First-principles data

1. ZrV₂MnO₆ (space group R3), neutral manganese-on-zirconium antisite (Mn_Zr), 40-atom cell: evGW0@r2SCAN (remark: doubtful) computed maximum gap around the Fermi energy 1.053 eV, computed energy gap between occupied and unoccupied states 1.053 eV
2. In₃AgP₂Te₂ (space group P4̄m2): HSE06 hybrid DFT (remark: doubtful: differences from other cells or methods may come from unequal k-meshes, smearings or other settings) computed maximum gap around the Fermi energy 0.765 eV
3. Cu3PSe4 (space group Pmn21): TPSSh (remark: doubtful: the result may owe much to the strain of another method's geometry) computed maximum gap around the Fermi energy 0.800 eV, computed energy gap between occupied and unoccupied states 0.800 eV; vs experiment: optical gap 1.4 eV (at room temperature, by diffuse reflectance, on a powder)
4. FrHO (space group Cmc21), S substituting for O, 12.5% S: r2SCAN+D3(BJ) computed maximum gap around the Fermi energy 2.691 eV, computed energy gap between occupied and unoccupied states 2.691 eV
5. AlGa₅N₆ (space group Pmm2), neutral gallium vacancy (V_Ga) (site 2 of 3), 48-atom cell: HSEsol computed maximum gap around the Fermi energy 1.267 eV, computed energy gap between occupied and unoccupied states 0.834 eV, total spin magnetic moment of the cell 3 μ_B, largest local spin magnetic moment μ_spin 0.503 μ_B
6. InScS₂ (space group P6₃/mmc): CAM-B3LYP+SOC computed maximum gap around the Fermi energy 3.418 eV, computed energy gap between occupied and unoccupied states 3.418 eV
7. Ba2AuInO4 (space group P4/mmm), Tl substituting for In, 1 in 4: HISS computed maximum gap around the Fermi energy 2.872 eV, computed energy gap between occupied and unoccupied states 2.872 eV
8. RhNaSe₂ (space group R3̄m), neutral rhodium-on-selenium antisite (Rh_Se), 28-atom cell: HSE06 hybrid DFT (remark: doubtful) computed maximum gap around the Fermi energy 1.547 eV
9. In3Ga3PAs5 (space group Cm): GW (G0W0@r2SCAN) computed maximum gap around the Fermi energy 0.740 eV, computed energy gap between occupied and unoccupied states 0.740 eV
10. ZnCs₂S₂ (space group Ibam): RS-DDH computed maximum gap around the Fermi energy 4.434 eV, computed energy gap between occupied and unoccupied states 4.434 eV
11. AuFr₄Br₃ (space group Cmmm), neutral gold vacancy (V_Au), 32-atom cell: DFT (PBEsol) computed maximum gap around the Fermi energy 2.760 eV, computed energy gap between occupied and unoccupied states 0.140 eV
12. NiPtTi₂Ge₂ (space group Pm), neutral platinum vacancy (V_Pt) (site 2 of 4), 48-atom cell: HSE06 hybrid DFT computed maximum gap around the Fermi energy 0.618 eV, computed energy gap between occupied and unoccupied states 0.618 eV
13. ThSrBr₆, substitutional iodine impurity at the bromine site (I_Br) (next to 2 Th) in a sheet, 1 in 24: HISS computed maximum gap around the Fermi energy 4.095 eV, computed energy gap between occupied and unoccupied states 4.095 eV
14. ZrCdRbF₇ (space group Cmcm): HSE06 hybrid DFT computed maximum gap around the Fermi energy 7.438 eV, computed energy gap between occupied and unoccupied states 7.438 eV
15. Ba₅P₄ (space group Cmce), substitutional germanium impurity at the phosphorus site (Ge_P) (next to 1 P), 1 in 16: DSH (remark: doubtful) computed maximum gap around the Fermi energy 0.743 eV
16. CuBC₄N₄ (space group P4̄3m), substitutional niobium impurity at the copper site (Nb_Cu), 1 in 4: r2SCAN+D3(BJ) computed maximum gap around the Fermi energy 1.382 eV, computed energy gap between occupied and unoccupied states 1.015 eV
17. karrooite (Ti₂MgO₅), substitutional cadmium impurity at the titanium site (Cd_Ti), 1 in 12: HSE06 hybrid DFT computed maximum gap around the Fermi energy 2.075 eV, computed energy gap between occupied and unoccupied states 1.053 eV, total spin magnetic moment of the cell 2 μ_B, largest local spin magnetic moment μ_spin 0.605 μ_B; vs experiment: undoped Ti2MgO5 (pseudobrookite, Cmcm): band gap 3.4 eV
18. AlNiScO₄ (space group Imma): TASK (remark: not the ground state) computed maximum gap around the Fermi energy 2.286 eV, computed energy gap between occupied and unoccupied states 2.286 eV
19. scheelite-type VLuO₄, substitutional gadolinium impurity at the lutetium site (Gd_Lu), 1 in 4: DFT (PBEsol) computed maximum gap around the Fermi energy 2.604 eV, computed energy gap between occupied and unoccupied states 2.604 eV; vs experiment: VLuO4 (I41/amd): optical gap 3.76 eV (at an unstated temperature, by optical absorption, on a single crystal)
20. MgCaRb₂Sb₂ (space group P4̄m2): GW (G0W0@HSE06) computed maximum gap around the Fermi energy 2.066 eV, computed energy gap between occupied and unoccupied states 2.066 eV
21. V₂TiBaO₈ (space group C2/m): DSH computed maximum gap around the Fermi energy 5.383 eV, computed energy gap between occupied and unoccupied states 5.383 eV
22. Cd4HgZnS6 (space group P3m1), neutral Cd vacancy (site 4 of 4), 36-atom cell: DFT (PBEsol) (remark: doubtful: the moment doesn't fit the electron count, so bands are partly filled on this k-mesh) computed maximum gap around the Fermi energy 0.705 eV, computed energy gap between occupied and unoccupied states 0.000 eV
23. Zn₆CdS₇ (space group C2): r2SCAN+D3(BJ)-ATM computed maximum gap around the Fermi energy 2.466 eV, computed energy gap between occupied and unoccupied states 2.466 eV
24. InAl3B2As6 (space group P1), Ga substituting for Al (site 2 of 3), 1 in 6: M05-2X computed maximum gap around the Fermi energy 2.753 eV, computed energy gap between occupied and unoccupied states 2.753 eV
25. CdI2-type SiS₂: HSE06+D3(BJ) computed maximum gap around the Fermi energy 2.229 eV, computed energy gap between occupied and unoccupied states 2.229 eV
26. ZnInScSe₃ (space group Cmcm), neutral indium-on-zinc antisite (In_Zn), 36-atom cell: HSE06 hybrid DFT computed maximum gap around the Fermi energy 1.672 eV, computed energy gap between occupied and unoccupied states 0.000 eV
27. AlWO₄ (space group C2/m), substitutional arsenic impurity at the oxygen site (As_O) (site 3 of 3), 1 in 24: HSE06 hybrid DFT computed maximum gap around the Fermi energy 0.982 eV, computed energy gap between occupied and unoccupied states 0.982 eV, total spin magnetic moment of the cell 1 μ_B, largest local spin magnetic moment μ_spin 0.227 μ_B
28. Pb5ZnS5Te (space group P1), neutral Pb vacancy (next to 3 S), 24-atom cell: HSE06 hybrid DFT computed maximum gap around the Fermi energy 1.283 eV, computed energy gap between occupied and unoccupied states 0.525 eV
29. NaH₃O₂ (space group Pbca), neutral hydrogen vacancy (V_H) (site 3 of 3), 48-atom cell: HSE06+D3(BJ) computed maximum gap around the Fermi energy 2.926 eV, computed energy gap between occupied and unoccupied states 2.607 eV, total spin magnetic moment of the cell 1 μ_B
30. Tl₃OAt (space group P6₃/mmc): DFT (PBEsol) computed maximum gap around the Fermi energy 0.903 eV, computed energy gap between occupied and unoccupied states 0.903 eV
31. W₂InScO₈ (space group P3̄m1), substitutional molybdenum impurity at the tungsten site (Mo_W), 8.33% Mo: CAM-B3LYP+SOC computed maximum gap around the Fermi energy 7.874 eV, computed energy gap between occupied and unoccupied states 7.874 eV
32. SrAs (space group Immm): PBE0 computed maximum gap around the Fermi energy 1.152 eV, computed energy gap between occupied and unoccupied states 1.152 eV